Crystal & Space group & Case & experimental value & Method & Remark & Result \\
\hline
cubic Ga$_3$Mg & No. 221 & lead replacing gallium, substitution level 1/24 & - & HSE06 & doubtful: the cells may differ in a second way, such as a distortion that only some of them made, so their differences needn't come from the stated change & density of electronic states g(E) within roughly 0.4 eV on either side of the Fermi level 0.333 states/eV per atom \\
triclinic In$_4$Au$_5$Ni & No. 2 & silver replacing indium (next to 4 Au and 2 Ni), substitution level 1/12 & - & HSE06 & - & density of electronic states g(E) within roughly 0.4 eV on either side of the Fermi level 0.324 states/eV per atom \\
tetragonal Pt$_2$FeTa & No. 123 & zinc replacing iron, substitution level 1/8 & - & PBEsol & - & substitution energy 0.4 eV \\
rhombohedral Y$_3$LaO$_6$ & No. 146 & strontium replacing lanthanum, substitution level 1/4 & - & r2SCAN & - & a-axis length 5.894 Å; cell length c 15.19 Å; ⟨d$_{NN}$⟩ (dopant site, 6-fold coordination) 2.545 Å; ΔV/V (per-atom volumes) 0.172 % \\
(010) monoclinic InBi$_3$S$_6$ surface & No. 11 & 6.0 Å thick film & - & LDA & - & theoretical E$_g$ (direct) 1.235 eV \\
hexagonal Mn$_5$Si$_3$ & No. 193 & antimony replacing silicon, with 8.33% antimony & - & PBEsol & doubtful & a-axis length 6.748 Å; cell length c 4.609 Å; ⟨d$_{NN}$⟩ (dopant site, 11-fold coordination) 2.581 Å; ΔV/V (per-atom volumes) 4.564 % \\
Mg3La3Ir2Au & P31m & - & - & vdW-DF-cx & - & density of electronic states g(E) within roughly 0.4 eV on either side of the Fermi level 0.649 states/eV per atom \\
orthorhombic AlGdO$_3$ & No. 74 & - & AlGdO3 (Pnma): optical gap 7.08 eV (host exciton energy), ordered moment 6.1 μB (for Gd, below 0.83 of the Néel temperature, neutron diffraction) & HSE06 & - & theoretical largest E$_g$ near the Fermi energy 5.620 eV; theoretical HOMO-LUMO energy gap ΔE$_{HL}$ 5.620 eV; maximum site-projected spin moment 6.932 μ_B \\
(10$\bar{1}$0) hexagonal GaPdMg surface & No. 189 & 21.3 Å thick film & - & LDA & - & work function Φ 4.5 eV \\
rhombohedral ordered Mg$_{0.75}$Zn$_{0.25}$CN$_2$ & No. 166 & - & - & vdW-DF2 & - & maximum phonon frequency at Γ (simulation cell) 2049 cm-1; mixing energy relative to MgCN$_2$ and ZnCN$_2$ in the R$\bar{3}$m structure -0.553 meV per atom \\
NiAs-type NbS & - & chlorine replacing sulfur, substitution level 1/18 & - & r2SCAN & - & a-axis length 3.308 Å; cell length c 6.647 Å; ⟨d$_{NN}$⟩ (dopant site, 6-fold coordination) 2.727 Å; ΔV/V (per-atom volumes) 0.939 % \\
tetragonal TiBaPN & No. 129 & - & - & LDA & doubtful: it includes the strain energy of another functional's geometry & mixing energy relative to BaTiN$_2$ and BaTiP$_2$ in the P4/nmm structure 127.2 meV per atom \\
monoclinic Ta$_3$Ti$_3$Si$_4$ & No. 5 & - & - & SG4 & - & density of electronic states g(E) within roughly 0.4 eV on either side of the Fermi level 0.379 states/eV per atom \\
LuNiIn2 & Cmcm & - & - & PBEsol & - & shear sound speed (polycrystalline) 2.124 km s⁻¹; elastic-constant Debye temperature T$_D$ 262.7 K \\
TiMn2S6 & - & neutral Mn vacancy in a sheet, 27-atom cell & - & LDA & - & total spin moment m$_s$ of the cell 14.98 μ_B; maximum site-projected spin moment 3.336 μ_B \\
cubic PtRhScMg & No. 216 & - & - & PBEsol & - & atomic volume 16 Å³/atom \\
Pt3Cu & Cmmm & - & - & HSE06 & - & density of electronic states g(E) within roughly 0.4 eV on either side of the Fermi level 0.607 states/eV per atom \\
(100) monoclinic ordered Zr$_{0.5}$Ti$_{0.5}$Ge$_{0.5}$Si$_{1.5}$ surface & No. 5 & 8.7 Å thick film & - & r2SCAN+rVV10 & - & work function Φ 4.1 eV \\
Ti3Ta3V2C4 & P3m1 & Hf substituting for Ta (site 2 of 3), 1 in 12 & - & optPBE-vdW & doubtful: it includes the strain energy of another functional's geometry & substitution energy -0.2 eV \\
orthorhombic ZnAu$_4$Ge & No. 70 & - & - & PET-OMat-S (machine-learned potential) & doubtful: it relaxed to a cell whose proportions differ from the given one's by over 8% & minimum optical phonon frequency ω$_{min}$ at the Γ point (imaginary modes negative) 26.92 cm-1 \\
tetragonal NiPdGe & No. 129 & lead replacing nickel, substitution level 1/8 & - & HSE06 & - & density of electronic states g(E) within roughly 0.4 eV on either side of the Fermi level 0.333 states/eV per atom \\
Mo$_2$WNb$_3$ & - & (010)-oriented film, thickness ≈ 8 Å, indexed as {100} in the underlying tetragonal cell & - & HISS & - & density of electronic states g(E) within roughly 0.2 eV on either side of the Fermi level 0.770 states/eV per atom \\
tetragonal AlNiTi$_2$ & No. 123 & neutral hydrogen in an interstitial position, relative to the pure elements, supercell of 32 atoms & - & r2SCAN+rVV10 & - & E$_{form}$ -0.4 eV \\
hexagonal Ag$_7$Au$_4$ & No. 187 & neutral gold-site vacancy (11-fold site), simulation box of 33 atoms & - & HSE06 & - & density of electronic states g(E) within roughly 0.4 eV on either side of the Fermi level 0.220 states/eV per atom \\
hexagonal Ga$_2$Ti$_6$P & No. 189 & germanium replacing gallium, substitution level 1/6 & - & r2SCAN+SOC & - & substitution energy -0.8 eV \\
Zn25Fe2Se27 & I-4m2 & middle pair & - & GAM & - & total spin moment m$_s$ of the cell 8 μ_B; maximum site-projected spin moment 3.350 μ_B \\
cubic Pt$_7$Ge & No. 225 & neutral platinum-site vacancy (next to 12 Pt), simulation box of 32 atoms & - & r2SCAN+rVV10 & - & density of electronic states g(E) within roughly 0.4 eV on either side of the Fermi level 0.899 states/eV per atom \\
tetragonal TaAs & No. 109 & beryllium replacing arsenic, substitution level 1/18 & - & HSE06 & - & theoretical HOMO-LUMO energy gap ΔE$_{HL}$ 0.000 eV \\
(010) monoclinic LaBa$_3$O$_4$ surface & No. 12 & 5.7 Å thick film & - & r2SCAN & - & average nearest-neighbor distance 2.392 Å; vertical distance between the film's topmost and bottommost nuclei 5.535 Å; shortest interatomic distance 2.226 Å \\
tetragonal Ti$_2$Sr$_2$O$_5$ & No. 123 & - & - & PBEsol & - & density of electronic states g(E) within roughly 0.4 eV on either side of the Fermi level 0.356 states/eV per atom \\
Cu2ZnSiSe4 & Pmn21 & Bi substituting for Se (site 3 of 3), 1 in 16 & - & PBEsol & doubtful: the moment doesn't fit the electron count, so bands are partly filled on this k-mesh & total spin moment m$_s$ of the cell 0.871 μ_B; maximum site-projected spin moment 0.133 μ_B \\
NaMnO4 & P21/c & neutral Na vacancy, 24-atom cell, from the pure elements & - & MS-B86bl & doubtful: it includes the strain energy of another functional's geometry & E$_{form}$ 5.2 eV \\